First-principles data

At the HSE level, ZnSnPb2Te4 (#6) shows an onset of strong absorption (10 per μm) of 2.172 eV, a reflectance at 589 nm of 36.52 %, a refractive index at 589 nm of 4.020, an extinction coefficient at 589 nm of 0.362, a refractive index at 193 nm of 1.289 and an extinction coefficient at 193 nm of 1.847.
According to rVV10, C4H4O2 (P21) (remark: doubtful) has a hole mass (harmonic mean over directions) of 3.205 m_e.
At the HSE level, Al2Ga4InAs7 (#160) (remark: doubtful: it includes the strain energy of another functional's geometry) shows an energy of formation of -0.49 eV per atom.
According to LAK, chalcopyrite MgSiP2 (I-42d) has a calculated smallest direct gap of 1.996 eV. When MgSiP2 (I-42d) is measured, the band gap is 2.03 eV (chalcopyrite).
At the SCAN level, Al3Ga3N4Sb2 (#156) shows a density of states within about 0.4 eV of the Fermi level of 0.188 states/eV per atom.
According to HSE, Al5Ni3IrRu (#2) (P-1 ordered phase, 67% dissimilar pairs) (remark: doubtful: it includes the strain energy of another functional's geometry) has an energy relative to the Cm order of 1.998 meV/atom.
According to RPA@r²SCAN, Ti7Te (#225) has an energy of formation of -0.13 eV per atom.
According to N12, Co4MgCa (#216) (+1.5% uniaxial strain parallel to [001]) has a net moment of 0.84 μB per atom.
According to r²SCAN+rVV10, CrW2ZrN2 (#99) has a calculated band gap of 0.00 eV.
At the BLYP level, SnSi4O9 (#5) (remark: doubtful: it includes the strain energy of another functional's geometry) shows an energy of formation of -2.47 eV per atom.
At the HSE level, B-Ta2O5 (+1% biaxial strain parallel to (001)) shows a volume of 12.2 Å³ per atom. Experiment gives unstrained Ta2O5 (Pmmm) a volume of 12.73 Å³/atom (diffraction).
According to MN12-SX, Hg6Se5Te (#164) (constrained to the Sn6Se5Te lattice) has a calculated band gap of 0.00 eV.
At the Stillinger-Weber (force field) level, Cd5ZnS2Te4 (Cm) shows a shear modulus (Hill average) of 24.89 GPa, a Young's modulus (Hill average) of 64.19 GPa, a Poisson's ratio (Hill average) of 0.290, a longitudinal speed of sound in a polycrystal of 3.876 km/s, a transverse speed of sound in a polycrystal of 2.109 km/s and an elastic Debye temperature of 226.1 K.
At the WC level, wurtzite AlSb shows a longitudinal speed of sound in a polycrystal of 4.693 km/s, a transverse speed of sound in a polycrystal of 2.608 km/s and an elastic Debye temperature of 279.4 K. Experimentally, AlSb (F-43m) has a longitudinal speed of sound of 4.85 km/s (298 K) and a transverse speed of sound of 2.84 km/s. Experimentally, AlSb (zincblende, F-43m) has a Debye temperature of 292 K (300 K).
According to HSE, AlRhIrTi (#119) (constrained to the TiIrRhGa lattice) has a density of states within about 0.2 eV of the Fermi level of 0.193 states/eV per atom and a mean Fermi velocity of 8.561 10⁵ m/s.
According to GGA-PBEsol, Ta2VAlO8 (#82) has a largest spin moment on one atom of 1.695 μB.
According to rVV10, CI3F3Si (C2/m) has a lattice constant a of 12.59 Å, a lattice constant b of 10.37 Å, a lattice constant c of 6.926 Å, a density of 3.567 g/cm³, a mean distance to the nearest neighbour of 1.851 Å and a β of the conventional cell of 100.3 °.
At the rev-vdW-DF2 level, Hf2S3Te (P3m1) shows an energy of formation of -1.59 eV per atom.
According to r²SCAN, BiTiSr2Se6 (#148) has a volume of 28.3 Å³ per atom.
At the r²SCAN0 level, RbMnBiCl6 (P312) (on the lattice of CsMnBiCl6) shows a net moment of 0.56 μB per atom.
According to GGA-PBEsol, PdFe5B2 (Immm) (spins ferromagnetic) has a density of states within about 0.4 eV of the Fermi level of 0.810 states/eV per atom, a spin polarisation near the Fermi level of -30.21 % and a largest spin moment on one atom of 2.307 μB.
According to GGA-PBEsol, TiLa3O4Cl5 (#62) (-1% biaxial strain parallel to (100)) has a calculated band gap of 3.51 eV.
According to PBEsol+SOC, MnSrP (#129) (at 4.5 gigapascals) has a density of states within about 0.2 eV of the Fermi level of 0.605 states/eV per atom, a largest spin moment on one atom of 1.553 μB and a largest orbital moment on one atom, in size of 0.021 μB.
At the r²SCAN level, Ag7Ir (#225) shows a volume of 16.8 Å³ per atom.
At the AM05 level, Al3CuCo4 (#99) shows a net moment of 0.58 μB per atom.
At the rev-vdW-DF2 level, MnKAs (#129) (constrained to the BaMnAs lattice) shows a calculated band gap of 0.00 eV.
At the HSE level, CSe2 (P42/mnm) (at 1.5 GPa) shows a calculated band gap of 2.32 eV.
At the AM05 level, TaW2Al6 (C222) shows a density of states within about 0.2 eV of the Fermi level of 0.719 states/eV per atom.
At the r²SCAN level, Sn4GeSiC2 (#6) (+1.5% uniaxial strain parallel to [100]) shows a longest distance from Sn to its first shell of neighbours of 2.898 Å and a mean transverse strain of -0.432 %.
According to GGA-PBEsol, SrSnO3 (Imma) (-2% biaxial strain in the (100) plane) (remark: doubtful) has a hole mass (harmonic mean over directions) of 1.627 m_e.
According to r²SCAN+D3(BJ), ReMoS4 (#164) (at 1.5 gigapascals) has a volume of 17.3 Å³ per atom.
At the sX-LDA level, FrRb2TaTe4 (I-42m) (I-42m order) shows a calculated band gap of 1.67 eV.